Calculated properties

Formula & Space group & Case & Method & Result & observed \\
\hline
(10-2) monoclinic Ca$_{5}$O$_{4}$Te surface & P2$_{1}$/m & - & DFT (r2SCAN) & specific surface energy 0.47 J/m2 & - \\
Gd4NiHf2O12 & P-1 & (02-1) surface & DFT (r2SCAN) & H$_{2}$O adsorption energy with the functional used in this calculation -0.86 eV & - \\
trigonal Zr$_{14}$N$_{15}$ & P-3m1 & - & DFT (r2SCAN) & calculated density 7.00 g cm⁻³; decomposition energy ΔE$_{d}$ (compound minus competing phases) 51 meV atom⁻¹; crystal binding energy relative to isolated atoms 7.09 eV atom⁻¹; electronic density of states at the Fermi level N(E$_{F}$) 0.27 per eV per atom & - \\
orthorhombic SrSi$_{6}$N$_{8}$ & Imm2 & - & DFT (r2SCAN) & calculated density 3.47 g cm⁻³; decomposition energy ΔE$_{d}$ (compound minus competing phases) -4 meV atom⁻¹; crystal binding energy relative to isolated atoms 5.84 eV atom⁻¹ & - \\
Cr4Ge2O9Cl2 & P321 & - & r2SCAN+U+rVV10 & E$_{form}$ -2.04 eV atom⁻¹ & - \\
triclinic Cd(NH$_{3}$)$_{4}$C$_{2}$O$_{4}$ & P-1 & - & r2SCAN+rVV10 & mean atomic volume 8.8 Å^3/atom & - \\
BiIn2O3F3 & P21/c & - & DFT (r2SCAN) & calculated density 7.47 g cm⁻³; decomposition energy ΔE$_{d}$ (compound minus competing phases) 33 meV atom⁻¹; crystal binding energy relative to isolated atoms 4.19 eV atom⁻¹ & - \\
tetragonal KLiS & P4/nmm & V$_\text{S}$ center & the study of a defect in DD-RSH-CAM (with r2SCAN's lattice and size correction) & donor level below the CBM (DD-RSH-CAM) 1.74 eV; deepest defect level from the nearest band edge (DD-RSH-CAM) 2.42 eV & - \\
(211) normal spinel magnesium thioindate surface & - & - & r2SCAN+rVV10 & specific surface energy 0.76 J/m2 & - \\
tetragonal Ti$_{5}$TcO$_{12}$ & P-42$_{1}$m & - & DFT (r2SCAN) & bulk modulus K 232 GPa & - \\
Bi3Mn2SbSeS7 & Cm & - & r2SCAN+rVV10 & elastic shear modulus 18 GPa; Young modulus 46 GPa & - \\
hexagonal NaBeSb & P6$_{3}$/mmc & - & hybrid DFT (HSE06) & calculated band-gap energy 1.49 eV & - \\
monoclinic La$_{3}$ThO$_{5}$N & P2$_{1}$/m & - & DFT (r2SCAN) & E$_{form}$ -3.38 eV atom⁻¹ & - \\
(302) orthorhombic CeZr$_{2}$N$_{4}$ surface & Pnma & - & DFT (r2SCAN) & specific surface energy 1.57 J/m2 & - \\
tetragonal CsBaHf$_{4}$Sb$_{4}$N$_{2}$ & P4/mmm & - & DFT (r2SCAN) & γ (most stable face and termination) 0.22 J/m2 & - \\
rhombohedral LiBiS$_{2}$ & R-3m & - & r2SCAN+rVV10 & calculated density 5.49 g cm⁻³; decomposition energy ΔE$_{d}$ (compound minus competing phases) -10 meV atom⁻¹; crystal binding energy relative to isolated atoms 3.44 eV atom⁻¹ & - \\
monoclinic LiAs$_{3}$O$_{8}$ & C2/c & - & r2SCAN+rVV10 & net spin moment 0.00 Bohr magnetons per atom & - \\
LiZn2AlTe4 & I-42m & - & DFT (r2SCAN) & E$_{form}$ -0.70 eV atom⁻¹ & - \\
D022 NbGa$_{3}$ & - & - & r2SCAN+rVV10 & mean atomic volume 15.5 Å^3/atom & volume = 15.65 Å³/atom (293 K, diffraction) \\
monoclinic Nb2TaRbO8 & P2/c, monoclinic & - & DFT (r2SCAN) & calculated density 5.60 g cm⁻³; decomposition energy ΔE$_{d}$ (compound minus competing phases) 42 meV atom⁻¹; crystal binding energy relative to isolated atoms 6.56 eV atom⁻¹ & - \\
monoclinic CaLu$_{2}$ZrSeS$_{5}$ & Cm & - & DFT (r2SCAN) & bulk modulus K 44 GPa & - \\
tetragonal Ra$_{9}$Sn$_{4}$O$_{17}$ & I-4 & - & DFT (r2SCAN) & calculated density 8.62 g cm⁻³; decomposition energy ΔE$_{d}$ (compound minus competing phases) 18 meV atom⁻¹; crystal binding energy relative to isolated atoms 4.96 eV atom⁻¹ & - \\
tetragonal ReAlGe & P4/nmm & - & DFT (r2SCAN) & mean atomic volume 14.3 Å^3/atom & - \\
orthorhombic SmTiO$_{3}$ & - & - & DFT (r2SCAN) & calculated density 6.85 g cm⁻³; decomposition energy ΔE$_{d}$ (compound minus competing phases) 6 meV atom⁻¹ & - \\
tetragonal SnTe$_{3}$ & P4/mmm & - & r2SCAN+rVV10 & mean atomic volume 31.8 Å^3/atom & - \\
triclinic Nb$_{4}$KrF$_{22}$ & P1 & - & r2SCAN+rVV10 & mean atomic volume 14.6 Å^3/atom & - \\
tetragonal NaHf$_{4}$Cu$_{2}$Si$_{4}$As$_{2}$Te$_{2}$Cl & I4/mmm & - & r2SCAN+rVV10 & E$_{form}$ -0.85 eV atom⁻¹ & - \\
orthorhombic KSrB$_{3}$O$_{6}$ & C222$_{1}$ & - & DFT (r2SCAN) & calculated density 2.60 g cm⁻³; crystal binding energy relative to isolated atoms 6.15 eV atom⁻¹ & - \\
orthorhombic Ti$_{3}$Ta$_{18}$Nb$_{3}$Hg$_{5}$Cd & Cmm2 & - & DFT (r2SCAN) & mean atomic volume 18.5 Å^3/atom & - \\
CsZr8Ga2Si4As2 & Cmmm & - & a learned potential, on a structure that the potential relaxed and DFT didn't & volume of the MLFF-optimized structure without DFT optimization 20.01 Å^3/atom; MLFF formation energy E$_{form}$ of the MLFF-optimised structure without DFT re-optimisation -0.914 eV atom⁻¹; ΔE$_{MLIP}$ vs. competing phases (MLIP-relaxed, not DFT-relaxed) 20 meV atom⁻¹ & - \\
PbHg6As2S2F6 & P3m1 & - & DFT (r2SCAN) & bulk modulus K 15 GPa & - \\
Zn11Fe6Ti6O32 & R3 & - & r2SCAN+U & elastic shear modulus 63 GPa; Young modulus 169 GPa & - \\